When beta-GaS (P63/mmc) is calculated with sX-LDA, the calculated E_gap is 1.88 eV. As measured, it has a band gap of 2.5 eV.
When tantalum palladium silicide (Ta2PdSi2) (Immm, orthorhombic) is calculated with mBEEF, the calculated E_gap is 0.00 eV.
When NaBaSeF (P4/nmm, tetragonal) is calculated with N12, the calculated E_gap is 2.70 eV.
When cadmium zinc oxide (Cd2Zn5O7) (R3m, rhombohedral) is calculated with GGA-PBEsol, the calculated E_gap is 0.00 eV.
We ran DFT-LDA on MgPd2Sb (Fm-3m) and found that its calculated E_gap is 0.00 eV.
When AlIn3Te4 (I422) is calculated with optB86b-vdW, the calculated E_gap is 0.00 eV.
When tin platinum sulfide (Sn2PtS6) (P-31m, trigonal) is calculated with rVV10, the calculated E_gap is 1.20 eV.
When SrInCuS3 (Cmcm) (on the lattice of SrYCuS3) is calculated with HSE06 hybrid DFT, the calculated E_gap is 1.44 eV.
We ran evGW0@PBEsol on Mg5ZnS2Te4 (Cm, monoclinic) and found that its calculated E_gap is 2.93 eV.
We ran HSEsol on 2H-MoTe2 (sheared by +1.5% between the [1-100] and [0001] axes) and found that its calculated E_gap is 1.16 eV. Experimentally, unstrained MoTe2 (2H, P63/mmc) has a band gap of 1.0 eV (indirect, bulk).
When calcium chromium manganese phosphide (CaCrMnP2) (I-4m2, tetragonal) ((100) biaxial strain, ε = -1.5%) is calculated with HSE06 hybrid DFT, the calculated E_gap is 0.00 eV.
We ran optB86b-vdW on wurtsalt ZnZrN2 (P3m1) (+1.5% biaxial strain in the (0001) plane) and found that its calculated E_gap is 2.15 eV.
We ran WC on A15 Cr3Ge ((111) biaxial strain, ε = -4.5%) and found that its calculated E_gap is 0.00 eV. As measured, unstrained Cr3Ge (A15, Pm-3n) has a band gap of 0 eV (a metal, no gap).
When CsLaS2O8 (P-3m1, trigonal) is calculated with RS-DDH, the calculated E_gap is 9.08 eV.
We ran LAK on YZnAsO (P4/nmm, tetragonal) (same cell size and shape as LaZnAsO) and found that its calculated E_gap is 1.60 eV. Experiment gives unstrained YZnAsO (P4/nmm) a band gap of 1.9 eV (optical).
When Zn3CdC4N8 (R-3m, rhombohedral) is calculated with HSE06 hybrid DFT, the calculated E_gap is 3.31 eV.
When Ga2O3 (Ia-3) is calculated with M08-HX, the calculated E_gap is 7.90 eV. When Ga2O3 (C2/m) is measured, the band gap is 4.8 eV.
We ran r2SCAN meta-GGA on intermetallic Ta6Cu3Ag (Amm2, orthorhombic) and found that its calculated E_gap is 0.00 eV.
When titanium iridium bismuth antimonide (Ti2Ir2BiSb) (P-4m2, tetragonal) is calculated with optB88-vdW, the calculated E_gap is 0.86 eV.
We ran r2SCAN meta-GGA on intermetallic Cd3Pt4In (I4/mmm, tetragonal) and found that its calculated E_gap is 0.00 eV.
We ran r2SCAN meta-GGA on PbGeSe2 (P4/nmm, tetragonal) (same cell size and shape as PbSnSe2) and found that its calculated E_gap is 0.54 eV.
When WRuCoPt (Pmmm) is calculated with PBEsol+SOC, the calculated E_gap is 0.00 eV.
We ran r2SCAN meta-GGA on intermetallic MnPd2Pb (Fm-3m, cubic) ((001) biaxial strain, ε = -1.2%) and found that its calculated E_gap is 0.00 eV.
We ran HISS on WRh5 (P-62m) and found that its calculated E_gap is 0.00 eV.
When MgZn4Se4Te (Imm2, orthorhombic) is calculated with evGW0@r2SCAN, the calculated E_gap is 2.56 eV.
We ran sX-LDA on Sn2ZrS3Se3 (P3m1, trigonal) (at 2 gigapascals) and found that its calculated E_gap is 0.83 eV.
We ran r2SCAN meta-GGA on zinc telluride (ZnTe) and found that its calculated E_gap is 1.80 eV. In the lab, ZnTe (F-43m) shows a band gap of 2.3 eV (300 K).
When yttrium scandium gallium nitride (YScGaN3) (P3m1, trigonal) ([1-100] axis strained uniaxially by +1%) is calculated with GGA-PBEsol, the calculated E_gap is 0.72 eV.
We ran r2SCAN meta-GGA on tantalum molybdenum nitride (TaMo2N3) (Amm2, orthorhombic) and found that its calculated E_gap is 0.00 eV.
When SnGeSi4 (Imm2, orthorhombic) (at 2 gigapascals) is calculated with M05-2X, the calculated E_gap is 2.63 eV.
When Cs2InBiCl6 (Fm-3m) is calculated with GW (G0W0 from HSE06), the calculated E_gap is 2.82 eV.
We ran r2SCAN+D3(BJ) on GaB3N4 (P-43m) and found that its calculated E_gap is 4.20 eV.